r²SCAN+rVV10 gives Tl3PS4 in Pnma an atomisation energy per atom of 3.38 eV/atom.
As measured, Ba1 S2 Sn1 (P21/c) has a volume of 28.57 Å³/atom (diffraction). r²SCAN+rVV10 predicts that monoclinic Ba1 S2 Sn1 in #14 has a V/N of 28.8 Å³/atom.
Experiment gives SrClF (P4/nmm) a C11 of 93.8 GPa (ultrasonic and Brillouin scattering) and a C12 of 29.6 GPa (ultrasonic and Brillouin scattering). r²SCAN0 predicts that matlockite-type strontium fluoride chloride in #129 has a shear modulus (isotropic average) of 28.5 GPa, an isotropic Young's modulus of 73.0 GPa, a polycrystalline Poisson's ratio ν of 0.281, a single-crystal elastic constant C11 of 97.7 GPa, a single-crystal elastic constant C12 of 28.9 GPa and a single-crystal elastic constant C13 of 42.6 GPa.
Experimentally, NiWO4 (P2/c) has a smallest direct gap of 3.0 eV (nanostructure, UV-Vis-NIR absorbance). DFT-PBEsol predicts that monoclinic nickel(II) tungstate has a calculated minimum vertical gap between the valence and conduction bands of 1.04 eV.